## yttrium scandium indium nitride (YScInN₃) [P3m1, no. 156]
PBE results
electron band mass: 0.47 mₑ

## lonsdaleite germanium, -0.75% biaxial strain parallel to (0001)
GFN1-xTB (tight binding) results
E(ε) − E(0): 1.285 meV atom⁻¹
mean in-plane stress (negative in compression): -1.125 GPa

## manganese cadmium telluride (MnCdTe₂) [R3m, no. 160]
WC results
remark: not the ground state
highest spin moment of any atom: 4.163 μB

## niobium vanadium carbide (NbVC₂) [R3̄m, no. 166]
MACE-MPA-0 (machine-learned potential) results
volume per atom: 10.3 Å^3/atom

## germanium telluride, 2D sheet
RPBE results
electron affinity χ: 3.28 eV

## potassium titanium hydride (KTiH₃) [Pm3̄m, no. 221]
PBE results
remark: not the ground state
calculated band gap E_g: 0.00 eV

## B₄AsSb₃ [Amm2, no. 38]
PET-OMAD-S (machine-learned potential) results
lowest optical phonon frequency at Γ (imaginary shown as negative): 87.84 cm⁻¹

## L12 Cu₃Ag, -2% biaxial strain parallel to (001)
AM05 results
remark: doubtful
average v_F: 8.556 10⁵ m/s

## sinoite (disilicon dinitride oxide), -1% biaxial strain parallel to (001)
PBEsol results
static k value: 6.2
experimental value: unstrained Si2N2O (orthorhombic, Cmc21): static permittivity = 6.1 (ceramic, sintered with Li2O additive)

## barium strontium titanium oxide (BaSr₂Ti₃O₉) [Cmmm, no. 65]
PBEsol results
remark: doubtful
reciprocal of the direction-averaged inverse hole effective mass: 1.127 mₑ

## SMoO₆ [P4/mbm, no. 127]
HSEsol results
calculated band gap E_g: 0.77 eV

## Cd2Hg2STe3 [Pm], +1.2% biaxial strain in the (100) plane
PBEsol results
E(ε) − E(0): 1.132 meV atom⁻¹
mean in-plane stress (negative in compression): 0.454 GPa

## lithium lead titanium selenide (Li₂PbTiSe₄) [Pmm2, no. 25]
revPBE results
remark: doubtful: it includes the strain energy of another functional's geometry
heat of formation: -0.87 eV atom⁻¹

## Sn₂CSi₅ [Cmm2, no. 35], under uniaxial strain of -1.5% in the [010] direction
PBE0 results
remark: doubtful: the k-points may have missed a band edge, or a crossing of bands
calculated band gap E_g: 0.39 eV

## Ba2ZrTiO6 [P4/mmm], -2% uniaxial strain along [110]
LDA results
mean lateral strain ε_lat: 0.522 %

## silver cadmium manganese chloride (Ag₂CdMnCl₆) [R3, no. 146]
PBEsol results
highest spin moment of any atom: 4.392 μB

## copper(II) chloride, 2D sheet, in-plane uniaxial ε = +3%, ⊥ shortest lattice translation
WC results
remark: doubtful
net spin moment: 0.04 Bohr magnetons per atom

## cubic lead hafnate [Pm3̄m, no. 221]
PBEsol results
Poisson's ratio from the Hill-averaged bulk and shear moduli: 0.280
polycrystalline P-wave velocity: 5.554 km s⁻¹
polycrystalline transverse sound velocity: 3.071 km s⁻¹
Debye temperature derived from elastic moduli: 423.8 K

## Cu₂NiSn intermetallic [Fm3̄m, no. 225]
PBEsol results
heat of formation: 0.02 eV atom⁻¹
experimental value: Cu2NiSn (alloy, Fm-3m): formation enthalpy = -56.39 kJ/mol, or -0.1461 eV/atom (298 K, tin solution drop calorimetry)

## magnesium zinc oxide (Mg₅ZnO₆) [C2/m, no. 12], -2.4% biaxial strain parallel to (001)
PBE+D3 results
electron band mass: 0.34 mₑ

## PtAg intermetallic [P6̄m2, no. 187], under uniaxial strain of +0.75% in the [0001] direction
r2SCAN results
volume per atom: 16.2 Å^3/atom

## cubic indium nitride, -1.6% biaxial strain parallel to (001)
PET-MAD-S 1.6 (machine-learned potential) results
lowest optical phonon frequency at Γ (imaginary shown as negative): 459.4 cm⁻¹

## In2AlAs3 [P3m1]
WC results
volume per atom: 26.3 Å^3/atom

## iron aluminum bismuth nitride (Fe₆AlBiN₂) [Fm3̄m, no. 225]
PBEsol results
electronic density of states near the Fermi level (within about 0.2 eV): 1.008 states/eV per atom
near-E_F spin polarization: -46.80 %
highest spin moment of any atom: 1.659 μB

## lithium rhodium indium oxide (Li₂RhInO₄) [P3̄m1, no. 164]
MACE-MPA-0 (machine-learned potential) results
volume per atom: 13.2 Å^3/atom

## cubic Laves phase HfCo₂
r2SCAN results
remark: doubtful: the average over energy may be far from the value at the Fermi level itself, and can even change the other way
electronic density of states near the Fermi level (within about 0.2 eV): 0.478 states/eV per atom
near-E_F spin polarization: -0.42 %

## NbW3S8 [Cm], -2% uniaxial strain along [010]
GFN1-xTB (tight binding) results
volume per atom: 16.4 Å^3/atom

## ScPb2TaO6 [Pmm2], +1% biaxial strain in the (001) plane
PBEsol results
longest Pb–neighbour distance in the first coordination sphere: 2.668 Å
out-of-plane strain normal to (001): -0.823 %

## ordered Ge₀.₅Si₀.₅O₂ [P6₃, no. 173]
rigid-ion Morse (force field) results
remark: doubtful
volume per atom: 18.9 Å^3/atom

## Cd3ZnS4 [P-43m], at 3 GPa
r2SCAN results
volume per atom: 22.7 Å^3/atom

## strontium lead titanium oxide (SrPbTi₂O₆) [Fm3̄m, no. 225]
PBEsol results
modulus of rigidity (Hill average): 107.4 GPa
VRH-averaged elastic modulus E: 270.8 GPa
elastic stiffness c11: 331.8 GPa
elastic stiffness c12: 116.5 GPa
elastic stiffness c44: 107.3 GPa

## TaP [Fm-3m]
PBEsol results
polycrystalline P-wave velocity: 5.291 km s⁻¹
polycrystalline transverse sound velocity: 2.744 km s⁻¹
Debye temperature derived from elastic moduli: 364.6 K